Task: estimate the HSE06 result for monoclinic SrGa$_2$O$_4$ in P2$_1$/c.
Answer: unit-cell edge length a 8.406 angstrom, b-axis length 9.019 angstrom, lattice parameter c 10.718 angstrom and beta 94.13 degrees

As measured, BAs (F-43m) has a = 4.772 Å (zincblende).
Task: estimate the vdW-DF-cx result for cubic BAs in F-43m.
Answer: unit-cell edge length a 4.783 angstrom

When TbMnO3 (Pnma) is measured, a = 5.856, b = 7.401, c = 5.302 Å (diffraction, on the paper's own axes).
Task: estimate the rev-vdW-DF2 result for orthorhombic TbMnO$_3$.
Answer: unit-cell edge length a 5.864 angstrom, b-axis length 7.349 angstrom and lattice parameter c 5.246 angstrom

Task: estimate the r2SCAN0 result for LaSbS2Br2 in P21/c.
Answer: unit-cell edge length a 8.780 angstrom, b-axis length 9.289 angstrom, lattice parameter c 18.015 angstrom and beta 103.64 degrees

In experiments on Ru2MnGa (Fm-3m), a = 5.992 Å (L21, 298 K).
Q: What does PBE give for L21 Ru$_2$MnGa?
A: The unit-cell edge length a is 5.987 angstrom.

In the lab, KMgF3 (Pm-3m) shows a = 3.989 Å (cubic perovskite).
Task: estimate the optB88-vdW result for perovskite KMgF$_3$ in Pm$\bar{3}$m.
Answer: unit-cell edge length a 4.005 angstrom

In the lab, CrP4 (C2/c) shows a = 5.191, b = 10.76, c = 5.771 Å (on the paper's own axes).
Q: What does vdW-DF2 give for monoclinic CrP$_4$ in C2/c?
A: The unit-cell edge length a is 5.357 angstrom, the b-axis length is 11.158 angstrom, the lattice parameter c is 6.192 angstrom and the beta is 111.88 degrees.

Measurements on RbTiO(AsO4) (Pna21) find a = 13.26, b = 6.677, c = 10.766 Å (295 K, diffraction, on the paper's own axes).
Q: What does r2SCAN+D3 give for RTA (RbTiO(AsO$_4$))?
A: The unit-cell edge length a is 13.216 angstrom, the b-axis length is 6.673 angstrom and the lattice parameter c is 10.719 angstrom.